Calculated properties

formula; symmetry; system; method; V/N [Å³ per atom]; experiment
MgCdTe2; R3m; -; DFT (PBE); 35; -
rock-salt SrTe; Fm-3m; -2% uniaxial strain along [001]; PW91; 37; -
gamma-AlTi; -; at 8 GPa; PET-OMat-S (machine-learned potential); 15; -
tantalum ruthenium nitride (TaRuN); P4/nmm; -; DFT-LDA; 12; -
Ga2NAs; P-4m2; -; PET-OMAD-S (machine-learned potential); 16; -
C; Fd-3m; -; DFT-LDA; 6; volume = 5.67 Å³/atom (283 K, diffraction)
potassium lutetium sulfide (KLuS2); R-3m; -; DFT (PBEsol); 24; volume = 24.61 Å³/atom (301 K, diffraction)
rock salt BP; -; -; DFT (PBEsol); 10; BP (F-43m): volume = 11.77 Å³/atom (diffraction)
vanadium molybdenum silicide (VMoSi); F-43m; -; DFT (PBEsol); 16; -
LiF; Fm-3m; -; DFT (r2SCAN); 8; volume = 8.17 Å³/atom (diffraction)
CsCl-type AlRh; -; uniaxially strained by -0.5% along [111]; DFT-LDA; 13; -
spinel Rh2MgO4; -; -; PET-MAD-S 1.6 (machine-learned potential); 11; volume = 11.08 Å³/atom (diffraction)
cubic BaF2; Fm-3m; -; PET-OMat-S (machine-learned potential); 21; volume = 19.86 Å³/atom (diffraction)
delafossite CuAlO2; R-3m; at 6 GPa; DFT (PBEsol); 10; CuAlO2 (R-3m) at ambient pressure: volume = 10.04 Å³/atom (diffraction)
rubidium tin arsenide (RbSnAs); P63mc; -; DFT (PBEsol); 33; -
magnesium oxide (MgO); -; biaxially strained by +2% in the (111) plane; DFT (PBE); 10; unstrained MgO (Fm-3m): volume = 9.34 Å³/atom (296 K, diffraction)